DFT results

PET-OMat-S (machine-learned potential) predicts that TiV2RuO6 (R3) has a V/N of 11 Å³ per atom.

PET-OMat-S (machine-learned potential) gives Ag3Zn3Ge2 (Pmm2) a V/N of 17 Å³ per atom.

MACE-MPA-0 (machine-learned potential) gives the tungsten molybdenum oxide W2MoO9 (Cmmm, #65) (+3% biaxial strain in the (001) plane) a V/N of 17 Å³ per atom.

r2SCAN+rVV10 predicts that ZnGe2SiO5 (P3m1) has a V/N of 13 Å³ per atom.

SevenNet-l3i5 (machine-learned potential) gives Pb6SSe2Te3 (C2) (+1.6% biaxial strain in the (100) plane) a V/N of 33 Å³ per atom.

DFT (PBEsol) gives Rb2NaSbI6 (P4/mmm, #123) a V/N of 45 Å³ per atom.

rev-vdW-DF2 predicts that MgSnO2 (P4mm) has a V/N of 18 Å³ per atom.

DFT-LDA gives Pb3SnSeTe3 (P4/mmm, #123) (-0.5% uniaxial strain along [110]) a V/N of 30 Å³ per atom.

r2SCAN+rVV10 gives WCo2Ni2Si7 (R3m) (+1% biaxial strain in the (0001) plane) a V/N of 13 Å³ per atom.

DFT (PBEsol) gives Al5P2As3 (I-4m2, #119) (+1% uniaxial strain along [100]) a V/N of 22 Å³ per atom.

vdW-DF-cx gives α-diniobium carbide (Pnma, #62) (-0.8% uniaxial strain along [010]) a V/N of 14 Å³ per atom.

rev-vdW-DF2 predicts that CrSe2 (P63/mmc) (-2% biaxial strain in the (0001) plane) has a V/N of 18 Å³ per atom.

DFT (PBEsol) gives the strontium bismuth niobium oxide Sr2BiNbO6 (Pmm2, #25) a V/N of 17 Å³ per atom.

DFT (PBEsol) predicts that the copper indium aluminum oxide Cu3In2AlO6 (P-3m1, #164) has a V/N of 12 Å³ per atom.

PET-OMat-S (machine-learned potential) predicts that the cadmium magnesium sulfide CdMgS2 (P3m1, #156) has a V/N of 25 Å³ per atom.

rigid-ion Morse (force field) predicts that GeSi3O8 (P2/m, #10) (+1% biaxial strain in the (010) plane) has a V/N of 9 Å³ per atom.

DFT (PBE) predicts that intermetallic BaCaBi (I4/mmm, #139) has a V/N of 39 Å³ per atom.

DFT (PBEsol) predicts that intermetallic WMoRu2Co4 (Amm2, #38) (+2% biaxial strain in the (001) plane) has a V/N of 12 Å³ per atom.

GFN1-xTB (tight binding) predicts that Co3NiSi8 (I4/mmm) (+0.75% biaxial strain in the (001) plane) has a V/N of 14 Å³ per atom.

DFT-LDA gives AlIn2GaO6 (R3) a V/N of 11 Å³ per atom.

DFT (PBEsol) predicts that AlBSb2 (R3m, #160) (+1.5% biaxial strain in the (0001) plane) has a V/N of 24 Å³ per atom.

DFT (PBE) gives the tantalum niobium carbide TaNbC2 (P-6m2, #187) a V/N of 13 Å³ per atom.

r2SCAN meta-GGA gives Sn3Ge4Si3 (Cm, #8) (+1% biaxial strain in the (11-20) plane) a V/N of 26 Å³ per atom.

DFT-LDA gives fcc nickel (started as Fmmm) a V/N of 10 Å³ per atom. As measured, it has a volume of 10.94 Å³/atom (diffraction).